Simulation summary

Y2SeS2 in P-3m1, carriers: holes / full matrix elements in PBEsol, on HSE06's bands / μ$_{p}$ (full-matrix-element calculation): 66 cm²/(V s)
tetragonal BeB$_{2}$O$_{4}$ in I$\bar{4}$, No. 82, temperature: 300 / Boltzmann equation in PET-MAD, on a structure that the potential relaxed and DFT didn't / MLIP-BTE fraction of phonon thermal conductivity arising from intermode tunneling at 300 K: 0.08 % / fraction of the scattering of heat-carrying phonons arising from four-phonon (4ph) processes at 300 K in a Boltzmann transport calculation with a machine learning interatomic potential (MLIP): 1.6 % / cutoff MFP giving half of the total lattice thermal conductivity at 300 K by the BTE with a machine-learned force field: 128.5 nm / κ$_{lat}$ (a axis, 300 K, MLIP-BTE): 133.62 W/(m·K) / BTE-calculated LTC along the b axis at 300 K using a machine-learning force field (MLFF): 133.62 W/(m·K) / lattice thermal conductivity κ$_{L}$ in the c direction at 300 K from the phonon BTE with a machine learning interatomic potential: 160.47 W/(m·K)
rhombohedral NiBa$_{3}$O$_{4}$ in R$\bar{3}$, No. 148 / r²SCAN+U / net magnetic moment μ: 0.00 μB per atom
hcp hafnium / r²SCAN / atomic volume: 22.3 Å3/atom [lab value: volume = 22.38 Å³/atom (diffraction)]
orthorhombic Na$_{5}$C$_{4}$S$_{2}$ in Cmcm, No. 63 / r²SCAN / ω$_{log}$: 48.8 meV / intrinsic London penetration depth calculated with r²SCAN: 84 nm / clean-limit coherence length (r2SCAN): 185 nm / spread of SC gap Δ(k) over the FS, r2SCAN: 91 % / twice the first moment of the Eliashberg function α²F(ω) in r2SCAN: 4752 meV²
monoclinic AlZnCdCuTe$_{4}$ in Pc, No. 7 / r²SCAN / net magnetic moment μ: 0.00 μB per atom
monoclinic Ag$_{7}$CuMg$_{8}$Sb$_{8}$ in C2, No. 5, (20$\bar{1}$) surface / r²SCAN+rVV10 / ionization energy: 4.35 eV
Ti5ZnB3N2 in Cmcm / GGA-PBEsol / bulk elastic modulus: 216 GPa